r²SCAN gives Ta6AlSn [Pm-3] (on the lattice of Ta6AlGe) a theoretical energy band gap of 0.0 eV. HSE predicts that MoNZr [P4/nmm] (at 12 GPa) (remark: without LO-TO splitting) has a highest optical phonon frequency at Γ of 611 cm⁻¹. GGA-PBEsol gives AgMg₄Rh [P4/mmm] (at 4.5 GPa) a mean atomic volume of 17 Å^3/atom. DFT-LDA predicts that InVZr₂ [P4/mmm] has a mean atomic volume of 19 Å^3/atom. r²SCAN predicts that half-Heusler GeIrNb [F-43m] has a conduction-band effective mass of 0.25 m_0. DFT-LDA gives CaCu [Cmcm] a mean atomic volume of 21 Å^3/atom. GGA-PBEsol gives W3Cr [Pm-3n] a theoretical energy band gap of 0.0 eV. PET-OMat-S (machine-learned potential) gives B2 RuV (+3% biaxial strain in the (110) plane) a mean atomic volume of 14 Å^3/atom. Measurements on unstrained RuV (Pm-3m) find a volume of 13.50 Å³/atom (diffraction). PET-MAD-S 1.6 (machine-learned potential) gives Ba2Ca2Ag4As3P [Cm] a mean atomic volume of 25 Å^3/atom. r²SCAN predicts that MgHg2Zn3Te6 [P3m1] has a conduction-band effective mass of 0.08 m_0. MS0 predicts that F₆MgSn [Fm-3m] has an E_f of -2.9 eV/atom. GGA-PBEsol gives Li2NbPO6 [R-3] (remark: without LO-TO splitting) a highest optical phonon frequency at Γ of 912 cm⁻¹. TPSS gives GaHfNi₂ [Fm-3m] (on the lattice of TiNi2Ga) a magnetic moment per atom of 0.0 μB/atom. GGA-PBEsol predicts that Ca₄Nb₂O₉ [P6₃/m] has a mean atomic volume of 14 Å^3/atom. GW (G₀W₀@HSE06) predicts that CaCd₇O₈ [P3m1] has a theoretical lowest direct band-gap energy E_dir of 1.669 eV. DFT-LDA gives Ca₂ISb [R-3m] a harmonic mean of the directional hole effective masses of 0.431 m_0. GGA-PBEsol predicts that Al₂LaSiZn [I4mm] has an in-plane ρλ product of 14.73 10⁻¹⁶ Ω m², a ρλ product along [001] of 9.557 10⁻¹⁶ Ω m², a Poisson's ratio νH in the Hill approximation of 0.286, a longitudinal wave speed cL in a polycrystal of 5.365 km s⁻¹, a transverse elastic wave velocity in the polycrystal of 2.935 km s⁻¹ and a Debye temperature from elastic wave velocities of 365.5 K. GGA-PBEsol gives CaHfN₂ [I4₁/amd] (remark: without LO-TO splitting) a highest optical phonon frequency at Γ of 558 cm⁻¹. HSE gives Pb₃Se₄Sn₂Te [R3m] (+6.75% shear strain between [0001] and [1-100]) a theoretical energy band gap of 0.4 eV. rev-vdW-DF2 gives Al₅As₂PSb₂ [R3m] a conduction-band effective mass of 0.14 m_0. r²SCAN gives NbO₄Y [P2/c] a conduction-band effective mass of 1.99 m_0. mBEEF gives Au₂Sb [P6₃/mmc] a density of states N(E) averaged over approximately EF ± 0.2 eV of 0.335 states/eV per atom. PET-OMat-S (machine-learned potential) gives La₂PPt₂Sb [P3m1] a polycrystalline shear modulus in the Voigt-Reuss-Hill approximation of 30.49 GPa, an aggregate Young's modulus Y (VRH) of 82.47 GPa, an elastic constant C11 of 159.9 GPa, an elastic constant C12 of 96.11 GPa, an elastic constant C13 of 69.40 GPa and an elastic constant C33 of 96.06 GPa. AM05 gives At₂Cs₂Na₂O [I4/mmm] a theoretical energy band gap of 1.2 eV. GGA-PBEsol predicts that GeO₈W₃ [Immm] has a mean nearest-neighbour (NN) distance of tungsten for a coordination number of 6 of 2.025 Å. r2SCAN+D3(BJ) predicts that Mo₂S₈TaW [P3m1] has a mean atomic volume of 18 Å^3/atom. vdW-DF-cx gives PbTiF6 [Fm-3m] (on the lattice of CaTiF6) (remark: without LO-TO splitting) a highest optical phonon frequency at Γ of 743 cm⁻¹. SG4 gives Ag₄Ga₃InSb₄ [Pm] an E_f of 0.0 eV/atom. rVV10 gives LiMgSr₂ [P4mm] a density of states N(E) averaged over approximately EF ± 0.2 eV of 0.614 states/eV per atom and a Fermi-surface average of vF of 3.807 10⁵ m/s. r²SCAN gives HgK₂Se₄Sn [I-42m] (-3% biaxial strain in the (001) plane) a strain energy per atom of 8.745 meV atom⁻¹ and an average in-plane normal stress (+ tensile, − compressive) of -1.706 GPa. RPA@r2SCAN predicts that antifluorite Be₂Si has an E_f of 0.2 eV/atom. WC predicts that SrLaNS [R3m] has a conduction-band effective mass of 0.57 m_0.